When MgVO3 [Cmcm, #63] (+0.8% biaxial strain in the (100) plane) is calculated with DFT (LDA), the largest local spin magnetic moment μ_spin is 1.106 μ_B. When HfCo4Pt [F-43m, #216] is calculated with DFT-r2SCAN, the electronic density of states near the Fermi level (within about 0.2 eV) is 1.176 states/eV per atom, the spin polarization around the Fermi energy is -61.68 % and the largest local spin magnetic moment μ_spin is 1.853 μ_B. We ran PET-OMat-S (machine-learned potential) on Ba4AsBrCl4 [Cm, #8] and found that its cell volume per atom is 39 Å³ per atom. When MgInBr2Cl [P4/mmm, #123] (+3% uniaxial strain along [110]) is calculated with HSE06+BSE, the n at 589 nm including e–h interaction is 2.422. When Be2SSe [P-4m2] (at 2 GPa) is calculated with DFT-r2SCAN, the minimum optical phonon frequency ω_min at the Γ point (imaginary modes negative) is 191.9 cm-1, the average lattice thermal conductivity at 300 K is 86.61 W/mK, the κ_L (⊥ c, 300 K) is 94.35 W/mK, the c-axis lattice thermal conductivity at 300 K is 71.14 W/mK and the isotopically pure lattice thermal conductivity κ_pure at 300 K, averaged over x, y and z is 117.2 W/mK. When CsScCdI6 [P312] is calculated with DFT-r2SCAN, the density is 3.975 g/cm^3, the average nearest-neighbor distance is 3.022 Å, the lattice parameter along the a axis is 7.597 Å, the lattice constant c is 8.791 Å and the I-site bond length averaged over the 2 nearest neighbours is 2.952 Å. When K2HOCl [P21/m, #11] (+2% uniaxial strain along [001], other dimensions held) is calculated with DFT-HSE06, the calculated direct gap E_g,dir is 5.437 eV. When KNa2Bi [Fm-3m, #225] (on the lattice of KNa2Sb) is calculated with PET-OMat-S (machine-learned potential), the incompressibility is 20 GPa. We ran AM05 on AlCu [P6/mmm, #191] (-1.2% uniaxial strain along [1-100]) and found that its cell volume per atom is 15 Å³ per atom. In experiments on unstrained AlCu (C2/m), the volume is 14.03 Å³/atom (diffraction). We ran SOGGA11 on VMo3N4 [P-6m2, #187] (+2.4% shear strain between [0001] and [1-100]) and found that its electronic density of states near the Fermi level (within about 0.2 eV) is 0.370 states/eV per atom. We ran DFT-PBEsol on Ca3STe2 [I4/mmm, #139] and found that its cell volume per atom is 28 Å³ per atom. We ran rigid-ion Morse (force field) on gamma-Ni2SiO4 (+1.6% biaxial strain in the (110) plane) and found that its minimum optical phonon frequency ω_min at the Γ point (imaginary modes negative) is 143.2 cm-1. When RbLuO2 [P63/mmc] is calculated with PBEsol0, the calculated electronic band gap is 5.8 eV. When TiVGe [I4/mmm] is calculated with DFT-HSE06 (remark: without LO-TO splitting), the highest-frequency Γ mode without LO–TO splitting is 327 cm-1. When Co2ZrGe2 [I4/mmm, #139] (+1.6% biaxial strain in the (110) plane) is calculated with DFT-PBEsol, the cell volume per atom is 14 Å³ per atom. We ran MS2 on NbRu3B [Pm-3m, #221] and found that its cell volume per atom is 13 Å³ per atom.